vdW-DF2 run on cubic Laves phase lanthanum dialuminide (Fd-3m) finished: C33 = 123 GPa, C44 = 35.3 GPa, C66 = 35.3 GPa
MS2 run on NbRh3 (Pm-3m) finished: C33 = 451 GPa, C44 = 205 GPa, C66 = 205 GPa
MS2 run on 2H-aluminum nitride finished: unit-cell parameter a = 3.103 Å, c = 4.974 Å; vs observed: a = 3.11, c = 4.965 Å (cph)
HSEsol run on wolframite-type magnesium tungstate (P2/c) finished: C33 = 308 GPa, C44 = 81.8 GPa, C66 = 48.3 GPa
HSE06+D3 run on cubic potassium hydride (Fm-3m) finished: atomic volume = 20.9 Å³/atom; vs observed: volume 23.15 Å³/atom (diffraction)
optB86b-vdW run on hcp gadolinium (P63/mmc) finished: compression modulus = 37 GPa; vs observed: bulk modulus 37.9 GPa (α, 298 K)
optB86b-vdW run on tetragonal Nd10OSe14 (I41/acd) finished: unit-cell parameter a = 15.638 Å, c = 20.668 Å; vs observed: a = 15.598, c = 20.629 Å (293 K, diffraction)
r²SCANh run on orthorhombic cobalt niobate (Pbcn) finished: spin moment per Co atom = 2.60 μB
r²SCAN run on hcp thulium (P63/mmc) finished: C33 = 90.0 GPa, C44 = 33.1 GPa, C66 = 30.7 GPa; vs observed: C33 81.5 GPa (ultrasonic velocities at room temperature), C44 28.2 GPa (ultrasonic velocities at room temperature)
GGA-PBEsol run on spinel tin nitride (Fd-3m) finished: G (polycrystalline average) = 98.5 GPa, Young's modulus (isotropic average) = 249 GPa, isotropic Poisson's ratio = 0.266, C11 = 264 GPa, C12 = 134 GPa, C13 = 134 GPa; vs observed: shear modulus 64 GPa (γ, spinel, nanoindentation)
r²SCANh run on monoclinic indium(III) chloride (C2/m) finished: calculated smallest direct gap = 5.12 eV
HSE06+D3 run on diopside (calcium magnesium metasilicate) (C2/c) finished: G (polycrystalline average) = 76.6 GPa, Young's modulus (isotropic average) = 190 GPa, isotropic Poisson's ratio = 0.239, C11 = 228 GPa, C12 = 80.7 GPa, C13 = 63.8 GPa; vs observed: shear modulus 67 GPa (Ca-pyroxene), Young's modulus 160.3 GPa (diopside, isotropic mean value for mineral), Poisson's ratio 0.26 (diopside)
B3LYP run on orthorhombic cadmium stannate finished: unit-cell parameter a = 5.607 Å, b = 10.141 Å, c = 3.228 Å; vs observed: a = 5.546, b = 9.888, c = 3.193 Å (diffraction, on the paper's own axes)
rev-vdW-DF2 run on chalcostibite copper antimony disulfide finished: unit-cell parameter a = 6.090 Å, b = 3.807 Å, c = 14.401 Å; vs observed: a = 6.021, b = 3.802, c = 14.501 Å (orthorhombic chalcostibite, powder XRD, on the paper's own axes)
MS2 run on rhombohedral potassium magnesium carbonate (R-3m) finished: unit-cell parameter a = 5.142 Å, c = 17.359 Å; vs observed: a = 5.154, c = 17.288 Å (single crystal, synchrotron single-crystal XRD)
GGA-PBE run on zircon-type yttrium arsenate finished: unit-cell parameter a = 7.145 Å, c = 6.341 Å; vs observed: a = 7.039, c = 6.272 Å (chernovite, single crystal)
PBE+D3 run on rhombohedral Cr2Sr3O8 (R-3m) finished: unit-cell parameter a = 5.565 Å, c = 20.195 Å; vs observed: a = 5.572, c = 20.172 Å (trigonal R-3m, 300 K, powder XRD)
GGA-PBE run on orthorhombic thorium sesquisulfide (Pnma) finished: atomic volume = 23.4 Å³/atom; vs observed: volume 23.61 Å³/atom (diffraction)
GGA-PBEsol run on orthorhombic chromium arsenide finished: spin moment per Cr atom = 1.75 μB, spin moment per As atom = 0.01 μB; vs observed: ordered moment 1.7 μB (MnP type, for Cr, double helical order)
HSEsol run on tetragonal lithium gadolinium fluoride (I41/a) finished: unit-cell parameter a = 5.182 Å, c = 10.872 Å
B3LYP run on L12 PdCu3 (Pm-3m) finished: unit-cell parameter a = 3.777 Å; vs observed: a = 3.7 Å (L1_2 (AuCu3 type), composition approximate)
HSE06 run on monoclinic Pt3Ta (P21/m) finished: atomic volume = 15.5 Å³/atom; vs observed: volume 15.35 Å³/atom (diffraction)
GGA-PBEsol run on δ3-molybdenum mononitride finished: unit-cell parameter a = 5.682 Å, c = 5.621 Å; vs observed: a = 5.725, c = 5.608 Å (hexagonal, superstructure cell with doubled axes)
SCAN run on tetragonal Mn2BaSb2 (I4/mmm) finished: spin moment per Mn atom = 4.12 μB; vs observed: ordered moment 3.83 μB (tetragonal ThCr2Si2-type, single crystal, for Mn, 6 K, single-crystal neutron diffraction)
HSE06+D3 run on CsCl-type CsI (Pm-3m) finished: high-frequency dielectric constant = 3.27; vs observed: electronic permittivity 3.04 (infrared optical spectra)
HSEsol run on cubic InMnCu2 (Fm-3m) finished: atomic volume = 14.8 Å³/atom; vs observed: volume 14.80 Å³/atom (diffraction)
r²SCAN+D3 run on cubic perovskite strontium germanate finished: atomic volume = 10.9 Å³/atom; vs observed: SrGeO3 (C2/c): volume 15.91 Å³/atom (293 K, diffraction)
optB88-vdW run on face-centered cubic silver finished: atomic volume = 17.7 Å³/atom; vs observed: volume 16.87 Å³/atom (diffraction)
BLYP run on 3R-cuprous chromite finished: spin moment per Cr atom = 2.38 μB; vs observed: ordered moment 2.8 μB (for Cr, give or take 0.2, the largest moment of an elliptical helix, at 5 K, by neutron diffraction, on a single crystal)
RPBE run on trigonal iron(II) iodide (P-3m1) finished: unit-cell parameter a = 4.143 Å, c = 8.601 Å; vs observed: a = 4.04, c = 6.74 Å (CdI2 type)
HSE06 run on fluorite-type In2Au finished: unit-cell parameter a = 6.584 Å; vs observed: a = 6.51 Å (CaF2 type)
r²SCANh run on NaCl-type ytterbium monosulfide (remark: without LO-TO splitting) finished: highest phonon wavenumber at q = 0 (without LO–TO splitting) = 201 cm-1; vs observed: zone-centre TO phonon 199 cm⁻¹ (IR)